Computed values

Formula	Symmetry	Case	Theory	Remark	Result	experimental value
BiPt2O4	I41/a	-	HSE06 with spin-orbit coupling	-	calculated energy gap 0.0 eV	-
ordered AgInSe1.5S0.5	C2	zinc interstitial defect (Zn(i))	the study of a defect (r²SCAN+rVV10, against HSE06's band edges)	-	E_form (mid-gap Fermi level, growth conditions favoring the defect) 1.42 eV; interstitial E_f at EF = Eg/2 (elemental chemical potential) -0.03 eV	-
Hf5CuPb3	P63/mcm	-	r2SCAN meta-GGA	-	average volume per atom 21 A^3/atom	-
CuZn3	P63/mmc	-	r2SCAN meta-GGA	-	average volume per atom 13 A^3/atom	-
NaPb3Cl7	Cmcm	-	r²SCAN+rVV10	-	incompressibility 32 GPa	-
Ag2HgGeTe2Se2	C2	gallium interstitial defect (Ga(i))	the study of a defect (r²SCAN+rVV10, against HSE06's band edges)	-	E_form (mid-gap Fermi level, growth conditions favoring the defect) 1.85 eV; interstitial E_f at EF = Eg/2 (elemental chemical potential) 0.61 eV	-
Gd4Mo4O11	Pbam	-	r2SCAN meta-GGA	-	average volume per atom 13 A^3/atom	volume 12.93 Å³/atom (293 K, diffraction)
thortveitite-type nickel pyroarsenate	-	-	r²SCAN+U	-	density ρ 4.93 g/cc; decomposition energy ΔEd (compound minus competing phases) 34 meV/atom	-
Be16Si15CAs16P16	P1	-	r²SCANh	-	calculated SOC-corrected band gap 1.71 eV; density ρ 3.39 g/cc; decomposition energy ΔEd (compound minus competing phases) 47 meV/atom	-
Ca2HfO4	Pbca	-	r2SCAN meta-GGA	-	calculated energy gap 4.9 eV	-
La3FeBr3	P21/m	-	r²SCAN+rVV10	-	shear modulus G 16 GPa; Young's modulus 40 GPa	-
V3AsN	Cmcm	-	GGA-PBEsol	-	magnetic moment 0.0 Bohr magnetons per atom	-
Ti8CoOs3	P4/mmm	-	r2SCAN meta-GGA	-	formation enthalpy -0.5 eV/atom	-
BaGa2As2	P2/m	-	HSE06 hybrid DFT	-	calculated Eg (direct) 0.51 eV; calculated SOC-corrected band gap 0.50 eV	-
CdAl4As4Se	R3m	element: Al	r²SCAN, with a core hole	-	mean Al 2p3/2 core-level binding energy from core-hole calculations 72.72 eV; span of 2p3/2 XPS binding energies over all aluminum sites 0.54 eV	-
Sr2CaO3(10-12) slab	P-3m1	-	r2SCAN meta-GGA	-	E_surf 0.6 J m-2	-
Ca35AuN12Te18	P1	-	r²SCAN+rVV10	the magnetic order is undecided	maximum local magnetic moment 0.55 μ_B; saturation magnetisation μ_0M_s 0.01 T; energetic preference for ferromagnetism over the lowest-lying alternative ordering -1 meV per magnetic atom	-
CdAlSbSe	R3m	substitutional carbon on the aluminum site (C(Al))	the study of a defect in HSE06 (with r²SCAN's lattice and size correction)	-	HSE06 donor charge transition level below the conduction band minimum 0.07 eV; min(ET − EV, EC − ET) for the deepest defect level in HSE06 0.07 eV	-
BaAg2SnS4	I222	-	the study of doping limits (r²SCAN+rVV10, against HSE06's band edges)	-	n-type doping limit (E_CBM − EF) 0.71 eV; p-type doping limit above the VBM -0.90 eV	-
Hf4BN2(001) slab	C2/m	-	the study of adsorption in HSE06+D4 (starting from r²SCAN's structures)	-	hydrogen adsorption energy E_ads at the HSE06-D4 level -1.586 eV	-
AgCu15Mo8O32	C2	-	r²SCANh	-	formation enthalpy -1.4 eV/atom	-
B2 FeCo(110) slab	Pm-3m	-	r2SCAN meta-GGA	-	E_ads(O) from r2SCAN -0.87 eV	-
LaSbS3	P21/c	neutral sulfur vacancy (V(S)), under sulfur-rich conditions	r²SCAN+rVV10	-	formation energy 1.6 eV	-
ReSbO6	P21/m	-	r²SCAN+rVV10	-	density ρ 6.97 g/cc; decomposition energy ΔEd (compound minus competing phases) 34 meV/atom; E_coh 5.03 eV/atom	-